Fe3P (I-4): calculated and measured properties

Lattice constant c. Calculations give 4.398 Å with BEEF-vdW, 4.314 Å with PBEsol, 4.274 Å with LDA, 4.33 Å with vdW-DF-cx, 4.449 Å with HSE06+D3, 4.373 Å with PBE, 4.767 Å with PBE0, 4.713 Å with LAK, 4.344 Å with vdW-DF3-opt2, 4.767 Å with HSE06, 4.311 Å with revTPSS, 4.372 Å with r2SCAN, 4.328 Å with PBE+D3 and 4.312 Å with OFR2. Measurements give 4.46 Å (tetragonal), 4.45 Å (tetragonal) and 4.455 Å (body-centred tetragonal, X-ray diffraction).

Net moment. Calculations give 2.232 μB/atom with HSE06, 2.237 μB/atom with PBE0, 2.01 μB/atom with HSEsol, 1.3 μB/atom with PBEsol, 1.965 μB/atom with r²SCANh, 1.488 μB/atom with vdW-DF2, 1.375 μB/atom with optB86b-vdW, 1.498 μB/atom with MS2, 1.4 μB/atom with optB88-vdW, 1.74 μB/atom with r2SCAN, 1.343 μB/atom with PBE+D3, 1.55 μB/atom with BEEF-vdW, 1.413 μB/atom with PBE and 1.115 μB/atom with LDA. Experiment gives 1.381 μB (saturation moment per atom, magnetization extrapolated to infinite field and 0 K), 1.35 μB (saturation moment per atom) and 1.44 μB (saturation moment per atom, saturation, extrapolated).

Formation energy. Calculations give -0.28 eV/atom with r²SCAN+rVV10, -0.364 eV/atom with PBE, -0.43 eV/atom with AM05, -0.258 eV/atom with PBE0, -0.412 eV/atom with PBEsol, -0.286 eV/atom with r²SCAN+D4, -0.256 eV/atom with HSE06, -0.321 eV/atom with RPBE, -0.366 eV/atom with LDA, -0.314 eV/atom with optB88-vdW, -0.211 eV/atom with BLYP, -0.269 eV/atom with r²SCAN0, -0.264 eV/atom with r2SCAN and -0.287 eV/atom with HSE06+D3. Measurements give -39 kcal/mol, or -0.423 eV/atom (formation enthalpy, 298 K).